DFT results

β-Y2Si2O7 [C2/m], (110) surface; r²SCAN; E_surf 1.12 J m-2
RbSrCl3 [R-3]; DD-RSH-CAM with spin-orbit coupling; calculated band gap 9.18 eV
Zn3(OH)2S2 [Fdd2]; r²SCAN+rVV10; formation enthalpy -1.10 eV/atom
calcium ferrite-type MgAl2O4; r²SCAN; G 133 GPa; tensile modulus 331 GPa; vs expt.: MgAl2O4 (Fd-3m): shear modulus = 106 GPa (294 K, impulse excitation of vibration), Young's modulus = 280 GPa (ceramic, 298 K, extrapolated to zero porosity)
FrLi2Al6Sb3Te6 [P-4m2]; r²SCAN; net magnetization 0.00 μ_B/atom
Mo3O8 [P21]; r²SCAN+U; calculated direct band gap 1.00 eV
LiSrN [P4/mmm]; r²SCAN+rVV10; net magnetization 0.00 μ_B/atom
Li8ThTe6 [R-3]; r²SCAN+rVV10; formation enthalpy -1.22 eV/atom